Simulation summary

[LDA (VWN)] Al1 As2 In2 N1 (P3m1): density of states within about 0.2 eV of the Fermi level = 0.127 states/eV per atom
[LDA] CdHgS2 (P-4m2): lattice constant a = 4.103 Å, lattice constant c = 5.775 Å, density = 6.441 g/cm³, mean distance to the nearest neighbour = 2.503 Å
[optB86b-vdW] Bi3 Sb1 Te6, 2D sheet: computed smallest direct gap = 1.137 eV
[PBE] Al2 Ga1 In1 N4 (Cm), biaxially strained by +1% in the (001) plane: electron effective mass = 0.18 electron masses
[PBE] chalcopyrite CuInSe2 (I-42d), +1.5% uniaxial strain along [110]: energy relative to the unstrained cell = 0.988 meV/atom, uniaxial stress, positive in tension = 0.877 GPa
[optB88-vdW] LiAu2 (P-3m1): formation energy = -0.35 eV per atom
[r2SCAN] Ca1 O6 Ru2 Sr1 (Imm2), uniaxial [100] strain of +1%: density of states within about 0.2 eV of the Fermi level = 0.276 states/eV per atom, spin polarisation near the Fermi level = -99.70 %, largest spin moment on one atom = 1.455 μB
[PW91] Ca1 F2 (P42/mnm), biaxially strained by +1.2% in the (001) plane: energy relative to the unstrained cell = 1.603 meV/atom, mean in-plane stress, positive in tension = 1.325 GPa
[PBE] O9 Pb3 Sn1 Ti2 (Pm), uniaxial [010] strain of +1.6% (remark: doubtful): hole mass (harmonic mean over directions) = 0.687 m_e
[PBE] Ba1 Ca1 O6 Sn2 (P4/mmm): electron effective mass = 0.17 electron masses
[SevenNet-0 (machine-learned potential)] Zn2HfSiO6 (P21/c) (remark: without LO-TO splitting): highest zone-center phonon = 782 cm⁻¹
[PBEsol] Hf1 Se8 Zr3 (P4/mmm), at a pressure of 5 GPa: computed band gap = 0.00 eV
[HSE03] GeO2 (C2/m): computed band gap = 2.91 eV; vs experimental value: GeO2 (rutile, P42/mnm): band gap 4.68 eV (10 K, optical absorption)
[WC] γ-Ni: volume = 10.5 Å³ per atom; vs experimental value: volume 10.94 Å³/atom (293 K, diffraction)
[PBE] As1 Bi3 Nb2 Ta2 (C2): density of states within about 0.2 eV of the Fermi level = 0.276 states/eV per atom
[rev-vdW-DF2] TaMo (R-3m), +3% biaxial strain in the (0001) plane: density of states within about 0.2 eV of the Fermi level = 0.807 states/eV per atom, mean in-plane stress, positive in tension = 9.553 GPa